DFT results

NaLiTe (P4/nmm)
functional: r²SCAN+rVV10
V/N: 24.6 Å^3/atom
measured: NaLiTe (Pnma): volume 25.07 Å³/atom (diffraction)

Pb2Sn2SeS3 (Cmmm)
functional: hybrid DFT (HSE06)
V/N: 26.2 Å^3/atom

monoclinic FeAsO4 (P21/c)
functional: hybrid DFT (HSE06)
remark: not the ground state
V/N: 12.7 Å^3/atom
measured: volume 12.36 Å³/atom (diffraction)

Li4SeO5 (C2/c)
functional: DFT (r2SCAN)
V/N: 9.6 Å^3/atom